Computed values

The O_N defect (next to 1 In, 3 Sc and 2 Y) in YSc4InN6 (#6) (1 in every 12 substituted) was studied in HSE06, where its calculated largest energy gap near the Fermi level equals 1.590 eV and its calculated gap between the highest occupied and lowest unoccupied levels equals 0.000 eV. ScGa5Al2N8 (Cm) was studied in r²SCANh, where its calculated largest energy gap near the Fermi level equals 3.646 eV and its calculated gap between the highest occupied and lowest unoccupied levels equals 3.646 eV. In the lab, SrSnO3 (Pnma) shows an optical gap of 3.88 eV (298 K, direct allowed transition, undoped, UV-visible absorption). The Bi_Sn defect in SrSnO3 (#63) (1 in every 6 substituted) was studied in DD-r²SCANH (remark: doubtful), where its calculated largest energy gap near the Fermi level equals 1.435 eV. A neutral P-on-Al antisite in In2AlP3 (C2221) (24-atom cell) was studied in r2SCAN, where its calculated largest energy gap near the Fermi level equals 0.580 eV and its calculated gap between the highest occupied and lowest unoccupied levels equals 0.000 eV. Within HSE06, the neutral Ge_Si defect (site 5 of 10) in SnGeSi10 (#156) (supercell size: 48 atoms) is found to have a calculated largest energy gap near the Fermi level of 0.484 eV and a calculated gap between the highest occupied and lowest unoccupied levels of 0.484 eV. Within HSE06, KCaClBr2 (Cmcm) is found to have a calculated largest energy gap near the Fermi level of 5.851 eV and a calculated gap between the highest occupied and lowest unoccupied levels of 5.851 eV. InGaWO6 (#113) was studied in PBEsol, where its calculated largest energy gap near the Fermi level equals 1.439 eV and its calculated gap between the highest occupied and lowest unoccupied levels equals 1.439 eV. The Hg_Li defect in LiLuC2O6 (#148) (1 in every 4 substituted) was studied in vdW-DF-C09 (remark: doubtful), where its calculated largest energy gap near the Fermi level equals 2.037 eV. As measured, TiO2 (Pbcn) has an optical gap of 3.18 eV (nanostructure, roughly, taken as an indirect gap, at an unstated temperature, by EELS and diffuse reflectance, on a nanocrystalline powder). Within optPBE-vdW, the Co_Ti defect in TiO2-II (6.25% Co substitution) (remark: doubtful) is found to have a calculated largest energy gap near the Fermi level of 0.768 eV. Within r²SCAN+D3(BJ)-ATM, the S_O defect (next to 1 Ta) in Ba3CaTa2O9 (#164) (3.7% S substitution) is found to have a calculated largest energy gap near the Fermi level of 3.389 eV and a calculated gap between the highest occupied and lowest unoccupied levels of 3.389 eV. The Sb_Se defect (next to 1 As and 1 Se) in As2Se5 (#43) (1 in every 20 substituted) was studied in M08-SO (remark: doubtful), where its calculated largest energy gap near the Fermi level equals 3.006 eV, its net spin magnetic moment per cell equals 1 Bohr magnetons and its largest on-site spin moment equals 0.549 Bohr magnetons. A neutral Cd interstitial in Cs2Cd2SPo2 (C2/m) (28-atom cell) was studied in HSE06, where its calculated largest energy gap near the Fermi level equals 0.884 eV and its calculated gap between the highest occupied and lowest unoccupied levels equals 0.884 eV.